[DFT (PBE)] Ni3MnH (Pm-3m): largest atomic moment = 3.49 μB, magnetisation = 1.11 T, size of the spin polarisation at Fermi level = 26 %, lead of parallel spins over the best other order = 113 meV per magnetic atom
[DFT (r2SCAN)] Pt2Gd2La (R-3): largest atomic moment = 7.18 μB, magnetisation = 0.00 T, size of the spin polarisation at Fermi level = 0.0 %, lead of parallel spins over the best other order = -13 meV per magnetic atom
[r²SCAN+rVV10] Eu2CsBr4Cl (I4/mcm) (remark: the magnetic order is undecided): largest atomic moment = 6.89 μB, magnetisation = 0.64 T, lead of parallel spins over the best other order = 0.0 meV per magnetic atom
[r²SCAN+U+rVV10] inverse spinel TiCo2O4 (P4122): largest atomic moment = 2.57 μB, magnetisation = 0.00 T, lead of parallel spins over the best other order = -19.3 meV per magnetic atom; vs observed: TiCo2O4 (alloy, Fd-3m): ordered moment = 2.11 μB (for Co, 1.6 K, neutron powder diffraction)
[DFT (r2SCAN)] YbB2C2 (P4/mbm): largest atomic moment = 0.32 μB, magnetisation = 0.08 T, size of the spin polarisation at Fermi level = 90 %, lead of parallel spins over the best other order = 0.0 meV per magnetic atom
[DFT (r2SCAN)] U3B2N3 (Cmmm) (remark: the magnetic order is undecided): largest atomic moment = 1.71 μB, magnetisation = 0.00 T, size of the spin polarisation at Fermi level = 0.0 %, lead of parallel spins over the best other order = -2 meV per magnetic atom
[DFT (r2SCAN)] Mn2Lu (Cmcm): largest atomic moment = 3.58 μB, magnetisation = 0.01 T, size of the spin polarisation at Fermi level = 29 %
[DFT (r2SCAN)] LiAg3F6 (R-3) (remark: the magnetic order is undecided): largest atomic moment = 0.87 μB, magnetisation = 0.18 T, lead of parallel spins over the best other order = 1 meV per magnetic atom
[DFT (r2SCAN)] Mn3Sb2Te (Cmcm): largest atomic moment = 4.14 μB, magnetisation = 1.05 T, size of the spin polarisation at Fermi level = 10 %, lead of parallel spins over the best other order = 45 meV per magnetic atom
[r²SCAN+rVV10] NiC2N2H8(C2O4) (C2/m): largest atomic moment = 1.64 μB, magnetisation = 0.00 T, lead of parallel spins over the best other order = -17 meV per magnetic atom
[r²SCAN+U] NiCuLiF6 (P42nm): largest atomic moment = 1.67 μB, magnetisation = 0.00 T, lead of parallel spins over the best other order = -72.3 meV per magnetic atom
[DFT (r2SCAN)] Ni2CuLiO4 (P-1): largest atomic moment = 1.51 μB, magnetisation = 0.00 T, size of the spin polarisation at Fermi level = 0.0 %
[DFT (r2SCAN)] Li2EuGe (Fm-3m): largest atomic moment = 6.81 μB, magnetisation = 1.08 T, size of the spin polarisation at Fermi level = 91 %, lead of parallel spins over the best other order = 13 meV per magnetic atom
[DFT (PBE)] Pd2MnN (I4/mmm): largest atomic moment = 2.64 μB, magnetisation = 0.73 T, size of the spin polarisation at Fermi level = 26 %, lead of parallel spins over the best other order = 35 meV per magnetic atom
[r²SCAN+U] TiNi2Na2O5 (Pm) (remark: the magnetic order is undecided): largest atomic moment = 1.68 μB, magnetisation = 0.00 T, lead of parallel spins over the best other order = -13 meV per magnetic atom
[r²SCAN+rVV10] NH4WCl4 (C2): largest atomic moment = 1.15 μB, magnetisation = 0.15 T